First-principles data

formula  symmetry  system  theory  remark  theoretical electronic band gap [eV]  measured
Ti2Nb4C3  P-3m1  -  r²SCAN  -  0.00  -
α-lithium aluminum oxide  -  -  GLLB-SC  -  9.86  -
cubic perovskite SrNbO$_{3}$  -  -1.5% [110] uniaxial strain  LDA  -  0.00  -
Sc$_{5}$B$_{2}$N$_{7}$  No. 160  -  r²SCAN  -  2.15  -
SnSi11  Pmm2  -  rev-vdW-DF2  -  0.22  -
MoSSe  P-6m2  +3.6% biaxial strain in the (0001) plane  TPSS  doubtful: the gap is so narrow that the bands may be crossed or inverted  0.02  MoSSe (P3m1): optical gap = 1.78 eV (film, 1 layer, 0 K, photoluminescence of the neutral exciton)
Mn2PCl  R-3m  -  r²SCAN  -  1.97  -
Ga$_{2}$YN$_{3}$  No. 71  -  HSE  -  1.87  -
defect chalcopyrite zinc indium telluride  -  -  revPBE+D3(BJ)  -  1.08  band gap = 1.4 eV (indirect, photoconductivity)
Zr2SSeTe2  P3m1  +2.25% shear strain between [11-20] and [1-100]  LDA  -  0.00  -
CaSnZr$_{2}$O$_{6}$  No. 25  at the lattice parameters of SrSnZr$_{2}$O$_{6}$  LDA  -  2.86  -
Sc$_{3}$AlN$_{4}$  No. 166  -1% [11-20] uniaxial strain  GGA-PBE  -  0.20  -
SnSb$_{2}$Te$_{4}$  -  atomically thin sheet  HSE  -  0.81  -
rock-salt calcium selenide  -  -  PBEsol+SOC  -  1.85  band gap = 3.85 eV (NaCl type, single crystal, 2 K, indirect, X conduction band to Γ valence band)
selenium (Se)  No. 148  -  LDA  -  0.64  band gap = 1.9 eV (rhombohedral (Se6 rings))
In$_{2}$GeHfO$_{7}$  No. 8  under biaxial strain of +3% in the (001) plane  HSE06@PBE  -  3.94  -